compound  space group  case  observed  functional  result
WSi$_2$C$_3$  P3m1  -  -  DFT (r2SCAN)  volume 11.2 Å³/atom
hexagonal VB$_2$  -  +1.5% uniaxial strain parallel to [11$\bar{2}$0]  unstrained VB2 (P6/mmm): band gap = 0 eV (a metal, no gap)  AM05  calculated band gap 0.00 eV